Simulation summary

Calculations on BaHfSi3O9 (P-6c2) with r2SCAN0 yield a cell volume per atom of 14.1 A^3/atom. In the lab, it shows a volume of 14.20 Å³/atom (diffraction).
With r2SCAN, we obtain for TiRuSi(101) surface (Ima2) a specific surface energy of 2.22 J m-2.